Crystal	Symmetry	Theory	Result	experimental value
HfTaW6S12Se4	Imm2, orthorhombic	rVV10	density 7.551 g/cm³; mean distance to the nearest neighbour 2.496 Å; lattice constant a 3.296 Å; lattice constant b 50.58 Å; lattice constant c 5.705 Å; mean distance from the Hf site to its 6 nearest neighbours 2.642 Å	-
Ba3As2O8	R-3m, rhombohedral	HSE	density 5.539 g/cm³; mean distance to the nearest neighbour 1.912 Å; lattice constant a 5.810 Å; lattice constant c 21.22 Å; mean distance from the As site to its 4 nearest neighbours 1.697 Å	density 5.612 g/cm³ (trigonal), a = 5.767, c = 21.163 Å (diffraction)
Pb3MgO	Pm-3m, cubic	r²SCAN	density 8.774 g/cm³; mean distance to the nearest neighbour 2.709 Å; lattice constant a 5.004 Å; mean distance from the Pb site to its 2 nearest neighbours 2.502 Å	-
Ru5InAl4	P4/mmm, tetragonal	r²SCAN	density 8.694 g/cm³; mean distance to the nearest neighbour 2.607 Å; lattice constant a 3.016 Å; lattice constant c 15.29 Å; mean distance from the Ru site to its first shell of neighbours 2.701 Å	-
La2NiSn	Pnma	r²SCAN	density 6.715 g/cm³; mean distance to the nearest neighbour 2.767 Å; lattice constant a 8.438 Å; lattice constant b 4.603 Å; lattice constant c 11.59 Å; mean distance from the Sn site to its first shell of neighbours 2.746 Å	-
ErAgIn	P-62m, hexagonal	GGA-PBEsol	density 9.345 g/cm³; mean distance to the nearest neighbour 2.937 Å	-
Hf6GaSi	P-6m2, hexagonal	r²SCAN	density 12.46 g/cm³; mean distance to the nearest neighbour 2.962 Å; lattice constant a 6.059 Å; lattice constant c 4.901 Å; mean distance from the Hf site to its 12 nearest neighbours 3.024 Å	-
Cd3Bi2S2Cl8	C2/m, monoclinic	r2SCAN+D3(BJ)	density 4.697 g/cm³; mean distance to the nearest neighbour 2.601 Å; lattice constant a 12.94 Å; lattice constant b 7.573 Å; lattice constant c 9.079 Å; β of the conventional cell 118.8 °	-